compound  symmetry  system  method  theoretical smallest valence-to-conduction band gap at the same k-point [eV]  lab value
TiSn2S3Se3  -  sheet, -0.5% uniaxial strain along a shortest lattice vector  hybrid DFT (HSE06)  1.321  -
ordered Hf0.5Zr0.5O2  P-4m2  +0.8% uniaxial strain along [110]  GW (G0W0@PBE)  5.923  -
TaN  I4_1md  -2% biaxial strain in the (001) plane  GLLB-SC  1.339  -
Ba3SrSn4O12  Pmm2  +2.4% uniaxial strain along [100]  HSEsol  2.635  -
ordered Cd0.5Zn0.5Te  P-4m2  -  r2SCAN0  2.798  -
GeSnO3  Amm2  at 7.5 GPa  HSEsol  4.540  -
quartz (SiO2)  P3_221  +0.5% biaxial strain in the (0001) plane  DFT (r2SCAN)  6.748  unstrained SiO2 (P42/mnm): optical gap = 8.75 eV (single crystal, 290 K, optical absorption threshold)
cubic Rb3Bi  Fm-3m  -1.6% uniaxial strain along [110]  DFT (r2SCAN)  0.673  -
GeSiN2  R3m  -  HSE06@PBE  2.951  -
ordered ZnS0.25Se0.5Te0.25  P3m1  +2.4% biaxial strain in the (0001) plane  revPBE  0.549  -
fluorite-type BaCl2  -  -  GW (G0W0@PBE)  8.016  -
ordered W0.25Mo0.75S2  Imm2  -3% uniaxial strain along [001], other dimensions held  DFT (LDA)  1.522  -
ordered Ge1.5Si1.5N4  R3  -  PBE0@PBE  5.434  -
ZrSi2O6  C2  -  HSE06@PBE  7.227  -
antifluorite Li2Te  -  at 1.5 GPa  r2SCAN+D3(BJ)  4.131  -
ordered Sn0.25Ge0.75Te  Cm  -  GW (G0W0@PBE)  0.350  -